GFN1-xTB (tight binding) gives 2H-WSSe (remark: doubtful: it relaxed to a cell whose proportions differ from the given one's by over 8%) a calculated max. energy gap near E$_{F}$ of 1.517 eV and a calculated ε(lowest unoccupied) − ε(highest occupied) of 1.517 eV. When WSSe (P3m1) is measured, the optical gap is 1.9 eV (film, 1 layer, 0 K, photoluminescence).

PBEsol gives a neutral vacancy on the S sublattice (next to 3 Co and 1 Nb) in NbCo$_{2}$SbS$_{2}$ [Pmn2$_{1}$] (24-atom cell) a calculated max. energy gap near E$_{F}$ of 0.251 eV and a calculated ε(lowest unoccupied) − ε(highest occupied) of 0.251 eV.

HSE06@PBE gives Cd$_{2}$SSe [Cm] a calculated max. energy gap near E$_{F}$ of 1.676 eV and a calculated ε(lowest unoccupied) − ε(highest occupied) of 1.676 eV.

HSE06 gives MgTiN2 [Pnma] a calculated max. energy gap near E$_{F}$ of 1.592 eV and a calculated ε(lowest unoccupied) − ε(highest occupied) of 1.592 eV.

PBE gives K substituting for Na in NaAlI4 [Pnma] (1 in 4) a calculated max. energy gap near E$_{F}$ of 3.486 eV and a calculated ε(lowest unoccupied) − ε(highest occupied) of 3.486 eV.

HSE06 gives In at the Cd position in CdMgSSe [P3m1] (1 in 9) a calculated max. energy gap near E$_{F}$ of 1.947 eV and a calculated ε(lowest unoccupied) − ε(highest occupied) of 0.000 eV.

LDA gives a neutral vacancy on the O sublattice (next to 2 Cd, 1 Mg and 1 Sn) in Mg$_{2}$CdSnO$_{4}$ [Pm] (32-atom cell) a calculated max. energy gap near E$_{F}$ of 0.701 eV and a calculated ε(lowest unoccupied) − ε(highest occupied) of 0.701 eV.

LDA predicts that SiO2 [P1] has a calculated max. energy gap near E$_{F}$ of 6.014 eV and a calculated ε(lowest unoccupied) − ε(highest occupied) of 6.014 eV. Experimentally, SiO2 (amorphous, fused silica) has a band gap of 8.9 eV.

PBE+D3 predicts that Sb at the S position in Cs$_{2}$Na$_{2}$TeS [P4mm] (1 in 4) has a calculated max. energy gap near E$_{F}$ of 1.276 eV and a calculated ε(lowest unoccupied) − ε(highest occupied) of 0.017 eV.

PBEsol predicts that Mn at the Ga position in wurtzite GaN [P6$_{3}$mc] (1 in 18) has a calculated max. energy gap near E$_{F}$ of 0.708 eV and a calculated ε(lowest unoccupied) − ε(highest occupied) of 0.000 eV. Experiment gives undoped GaN (P63mc) a band gap of 3.4 eV (bulk).

HSE06@PBE gives ZrGeO$_{4}$ [F222] (under +1.5% of biaxial strain in the (110) plane (on the ordered crystal's own axes)) a calculated max. energy gap near E$_{F}$ of 4.840 eV and a calculated ε(lowest unoccupied) − ε(highest occupied) of 4.840 eV.

HSE06@PBE gives a neutral vacancy on the Te sublattice in Zn$_{2}$STe [P$\bar{4}$m2] (32-atom cell) a calculated max. energy gap near E$_{F}$ of 1.999 eV and a calculated ε(lowest unoccupied) − ε(highest occupied) of 1.999 eV. In experiments on undoped ZnS0.5Te0.5 (alloy), the band gap is 2.36 eV.

HSE06@PBE predicts that In at the Cd position in a sheet of CdCl$_{2}$ (14.3% In) has a calculated max. energy gap near E$_{F}$ of 3.136 eV and a calculated ε(lowest unoccupied) − ε(highest occupied) of 1.011 eV.

PBE gives α-CaH$_{2}$ a calculated max. energy gap near E$_{F}$ of 3.076 eV and a calculated ε(lowest unoccupied) − ε(highest occupied) of 3.076 eV.

LDA predicts that a neutral vacancy on the Al sublattice (site 1 of 2) in defect chalcopyrite ZnAl$_{2}$Se$_{4}$ (35-atom cell) has a calculated max. energy gap near E$_{F}$ of 0.390 eV and a calculated ε(lowest unoccupied) − ε(highest occupied) of 0.309 eV. As measured, undoped ZnAl2Se4 (I-4) has a band gap of 3.52 eV (13 K, optical energy gap).

PBEsol predicts that a neutral vacancy on the Y sublattice in YAl$_{3}$O$_{6}$ [R3] (40-atom cell) has a calculated max. energy gap near E$_{F}$ of 4.736 eV and a calculated ε(lowest unoccupied) − ε(highest occupied) of 0.000 eV.

r2SCAN+rVV10 gives neutral Fe on the La site in La$_{2}$FeAlO$_{6}$ [R$\bar{3}$] (40-atom cell) (remark: not the ground state) a calculated max. energy gap near E$_{F}$ of 1.106 eV and a calculated ε(lowest unoccupied) − ε(highest occupied) of 1.106 eV.

HSE06@PBE gives a neutral vacancy on the O sublattice (3-fold site) in Hf$_{3}$SnO$_{8}$ [P$\bar{4}$3m] (24-atom cell) a calculated max. energy gap near E$_{F}$ of 3.358 eV and a calculated ε(lowest unoccupied) − ε(highest occupied) of 3.358 eV.

r2SCAN gives Ag at the Hg position (site 3 of 3) in MgCdHg$_{3}$S$_{5}$ [Imm2] (6.67% Ag) a calculated max. energy gap near E$_{F}$ of 0.729 eV and a calculated ε(lowest unoccupied) − ε(highest occupied) of 0.000 eV.

r2SCAN+D4 predicts that the neutral Cu interstitial in AlSb [F$\bar{4}$3m] (32-atom cell) (remark: doubtful) has a calculated max. energy gap near E$_{F}$ of 0.509 eV. In the lab, undoped AlSb (F-43m) shows a band gap of 1.6 eV.

HSE06@PBE predicts that LaAlO3 [Cmcm] has a calculated max. energy gap near E$_{F}$ of 6.124 eV and a calculated ε(lowest unoccupied) − ε(highest occupied) of 6.124 eV. In the lab, LaAlO3 (perovskite) shows a band gap of 5.6 eV (d-state bandgap).

RPBE gives MgZn4O5 [I-4] a calculated max. energy gap near E$_{F}$ of 1.297 eV and a calculated ε(lowest unoccupied) − ε(highest occupied) of 1.297 eV. Experiment gives Zn0.8Mg0.2O (alloy, wurtzite, P63mc) an optical gap of 3.75 eV (film, 300 K, nominal composition, Mg fraction 0.1725 by EDX, Tauc plot of absorption).

r2SCAN+rVV10 gives a neutral vacancy on the Sb sublattice (next to 1 Se and 5 Te) in Sb$_{4}$SeTe$_{5}$ [P$\bar{1}$] (30-atom cell) a calculated max. energy gap near E$_{F}$ of 0.332 eV and a calculated ε(lowest unoccupied) − ε(highest occupied) of 0.000 eV.

PBE+rVV10L predicts that Sn at the Bi position in a sheet of BiSbSeTe$_{2}$ (1 in 4) (remark: doubtful) has a calculated max. energy gap near E$_{F}$ of 0.368 eV.

LAK gives neutral Al on the Ga site in GaAlN$_{2}$ [P3m1] (under -2% of biaxial strain in the (0001) plane, 36-atom cell) a calculated max. energy gap near E$_{F}$ of 4.013 eV and a calculated ε(lowest unoccupied) − ε(highest occupied) of 4.013 eV.

PBE predicts that Sb at the As position (next to 6 Ba and 3 Na) in NaLiBa$_{2}$As$_{2}$ [P$\bar{6}$2m] (1 in 12) has a calculated max. energy gap near E$_{F}$ of 0.679 eV and a calculated ε(lowest unoccupied) − ε(highest occupied) of 0.679 eV.

GFN1-xTB (tight binding) gives neutral C on the Ge site in GeSi$_{5}$C$_{6}$ [P3m1] (48-atom cell) a calculated max. energy gap near E$_{F}$ of 2.056 eV and a calculated ε(lowest unoccupied) − ε(highest occupied) of 2.056 eV.

PBE0 gives a neutral P vacancy (site 2 of 5) in GaAl4P5 [Cm] (30-atom cell) a calculated max. energy gap near E$_{F}$ of 1.052 eV, a calculated ε(lowest unoccupied) − ε(highest occupied) of 0.000 eV and a highest spin magnetic moment among all atomic sites of 0.151 Bohr magnetons.

mBJ predicts that the neutral Zr self-interstitial in HfZrO$_{4}$ [I4$_{1}$/a] (24-atom cell) has a calculated max. energy gap near E$_{F}$ of 3.120 eV and a calculated ε(lowest unoccupied) − ε(highest occupied) of 1.061 eV.

LDA predicts that Ga at the Si position (next to 1 Ge and 3 Si) in GeSi$_{2}$ [P$\bar{3}$m1] (under -1.2% of biaxial strain in the (0001) plane ({111} on the underlying cubic axes), 1 in 36) has a calculated max. energy gap near E$_{F}$ of 0.203 eV and a calculated ε(lowest unoccupied) − ε(highest occupied) of 0.000 eV.

HSE06@PBE predicts that MgCdZn$_{2}$S$_{4}$ [P3m1] has a calculated max. energy gap near E$_{F}$ of 2.738 eV and a calculated ε(lowest unoccupied) − ε(highest occupied) of 2.738 eV.

PBE+D3(BJ) gives I at the S position (site 1 of 2) in In$_{3}$GaSe$_{2}$S$_{2}$ [P3m1] (12.5% I) (remark: doubtful: the moment doesn't fit the electron count, so bands are partly filled on this k-mesh) a calculated max. energy gap near E$_{F}$ of 0.349 eV and a calculated ε(lowest unoccupied) − ε(highest occupied) of 0.000 eV.